Computed values

Task: estimate the B3LYP result for parascandolaite (F$_{3}$KMg).
Answer: formation energy from the elements -3.58 eV atom⁻¹

Q: What does RPBE give for B$_{6}$ClK$_{3}$O$_{10}$ (R3m)?
A: The formation energy from the elements is -2.25 eV atom⁻¹.

Q: What does AM05 give for Heusler Co2FeGe (Fm-3m)?
A: The formation energy from the elements is -0.18 eV atom⁻¹.
As measured, it has a formation enthalpy of -46 kJ/mol (give or take 0.022, at 298 K, by direct synthesis calorimetry).

Task: estimate the SCAN result for NbRh$_{3}$ (Pm$\bar{3}$m).
Answer: formation energy from the elements -0.61 eV atom⁻¹

Task: estimate the hybrid DFT (HSE06) result for Ag2VI3O11 (Pbca).
Answer: formation energy from the elements -0.62 eV atom⁻¹

Q: What does DFT (r2SCAN) give for S$_{3}$Ti (P2$_{1}$/m)?
A: The formation energy from the elements is -1.13 eV atom⁻¹.

Task: estimate the vdW-DF3-opt2 result for zinc-blende BP.
Answer: formation energy from the elements -0.45 eV atom⁻¹
As measured, it has a formation enthalpy of -115 kJ/mol (give or take 0.024, from β-rhombohedral boron and white phosphorus, at 298 K, by fluorine combustion calorimetry).

Task: estimate the revPBE+D3 result for L12 Pt$_{3}$Tm.
Answer: formation energy from the elements -1.07 eV atom⁻¹
When Pt3Tm (Pm-3m) is measured, the formation enthalpy is -364 kJ/mol, or -0.944 eV per atom (give or take 0.022, by direct synthesis calorimetry).

Task: estimate the DFT (PBE) result for CsB3O5 (P212121).
Answer: formation energy from the elements -2.42 eV atom⁻¹

Task: estimate the DFT (r2SCAN) result for rhombohedral Br$_{6}$Cs$_{4}$Pb.
Answer: formation energy from the elements -1.81 eV atom⁻¹

Q: What does RPBE give for BiErO$_{9}$W$_{2}$ (Pnma)?
A: The formation energy from the elements is -2.18 eV atom⁻¹.

Q: What does DFT (PBE) give for B$_{3}$NO$_{10}$Pb$_{3}$ (Pnma)?
A: The formation energy from the elements is -1.61 eV atom⁻¹.

Q: What does hybrid DFT (HSE06) give for Ag$_{2}$GeS$_{3}$ (Cmc2$_{1}$)?
A: The formation energy from the elements is -0.31 eV atom⁻¹.
In experiments on Ag2GeS3 (Cmc21), the formation enthalpy is -198 kJ/mol (298 K, EMF).

Q: What does revPBE+D3 give for cotunnite-type Br$_{2}$Pb?
A: The formation energy from the elements is -0.94 eV atom⁻¹.
In experiments on it, the formation enthalpy is -0.9628 eV/atom (standard enthalpy quoted from a thermochemical table).

Task: estimate the HSE06+D3 result for chalcopyrite AgGaTe$_{2}$.
Answer: formation energy from the elements -0.31 eV atom⁻¹
Experiment gives it a formation enthalpy of -119.6 kJ/mol (298 K, EMF).

Task: estimate the PET-OMat (a learned potential that was trained on PBE), at its own relaxed structure and not DFT's result for CdSb (Pbca).
Answer: formation energy from the elements -0.04 eV atom⁻¹
In the lab, it shows a formation enthalpy of -14.4 kJ/mol (298 K).

Q: What does HSEsol give for TmAu3 (Pmmn)?
A: The formation energy from the elements is -0.76 eV atom⁻¹.

Q: What does BEEF-vdW, with its ensemble's spread give for pyrite-type OsSe$_{2}$?
A: The formation energy from the elements is -0.11 eV atom⁻¹.
In the lab, OsSe2 (Pa-3) shows a formation enthalpy of -120.1 kJ/mol (298.15 K).

Q: What does r²SCAN+rVV10 give for spinel CdIn$_{2}$O$_{4}$ (Fd$\bar{3}$m)?
A: The formation energy from the elements is -1.75 eV atom⁻¹.

Q: What does BLYP give for BiITe (P3m1) (remark: it relaxed far from the starting structure)?
A: The formation energy from the elements is -0.38 eV atom⁻¹.
Experimentally, it has a formation enthalpy of -82.58 kJ/mol (298 K, EMF data of Aliev and Babanly 2008).

Q: What does r²SCAN+rVV10, corrected for spin-orbit coupling give for rutile O$_{2}$Pb?
A: The formation energy from the elements is -0.94 eV atom⁻¹.
Experiment gives it a formation enthalpy of -66.12 kcal/mol (β, 298 K).

Task: estimate the vdW-DF-cx result for CuGeLa$_{3}$Se$_{7}$ (P6$_{3}$).
Answer: formation energy from the elements -1.44 eV atom⁻¹

Task: estimate the HSE06+D3 result for NiSbY (F$\bar{4}$3m).
Answer: formation energy from the elements -1.16 eV atom⁻¹

Q: What does optB88-vdW give for ferroelectric NNaO$_{2}$?
A: The formation energy from the elements is -1.02 eV atom⁻¹.
Measurements on it find a formation enthalpy of -358.65 kJ/mol (298 K).